Simulation summary

cubic Co$_6$MnO$_8$ (cobalt manganese oxide) (Fm$\bar{3}$m, #225) was studied in PET-OMat-S (machine-learned potential) (remark: not the ground state), where its compression modulus equals 145 GPa.
Within DFT-PBEsol, ZrPtNi2Si4 (Pm) (at 16 GPa) is found to have a near-Fermi-level density of states (DOS, window half-width ≈ 0.2 eV) of 0.281 states/eV per atom.
Within MS2, Ir3Ga (Pm-3m) (remark: doubtful: it includes the strain energy of another functional's geometry) is found to have a heat of formation of -0.03 eV/atom.
tetragonal Ge1 La2 Mg1 O6 (P4/mmm, #123) was studied in DFT-PBEsol, where its computed lowest direct bandgap equals 2.960 eV.
Within DFT (r2SCAN), cubic VNbC$_2$ (vanadium niobium carbide) (Fd$\bar{3}$m, #227) is found to have a heat of formation of -0.60 eV/atom.
vacancy-ordered double perovskite cesium hexabromopalladate (Fm$\bar{3}$m, #225) was studied in WC, where its computed E$_{gap}$ equals 0.63 eV. In the lab, Cs2PdBr6 (Fm-3m) shows a band gap of 1.6 eV.
Within DFT (LDA), tetragonal palladium(II) selenide (PdSe) (P4$_2$/m, #84) (remark: doubtful) is found to have a near-Fermi-level density of states (DOS, window half-width ≈ 0.4 eV) of 0.250 states/eV per atom.
Within DFT-PBE, rhombohedral Co1 O1 Pd1 S1 (R3m, #160) is found to have a heat of formation of -0.50 eV/atom.
A freestanding sheet of HgNiCl$_4$ (mercury nickel chloride) was studied in hybrid DFT (HSE06), where its CBM depth below vacuum equals 4.36 eV.
MnP-type nickel monosilicide (Pnma, #62) (-2% biaxial strain in the (001) plane) was studied in DFT (LDA), where its near-Fermi-level density of states (DOS, window half-width ≈ 0.2 eV) equals 0.275 states/eV per atom and its avg. in-plane stress (+ = tension) equals -7.315 GPa.
double perovskite barium yttrium tantalate (Fm$\bar{3}$m, #225) (-2% uniaxial strain along [110]) was studied in DFT-PBE, where its computed lowest direct bandgap equals 3.328 eV. Experiment gives unstrained Ba2YTaO6 (Fm-3m) a band gap of 4.6 eV (powder, diffuse reflectance).
orthorhombic Cd$_3$Cu$_5$O$_8$ (cadmium copper oxide) (Imm2, #44) (on the lattice of Cd3Sn5O8) was studied in PBE+D3(BJ), where its nearest-neighbor distance averaged over all atoms equals 1.979 Å and its mean distance d$_{avg}$ of the 4 nearest atoms from the Cu site equals 1.936 Å.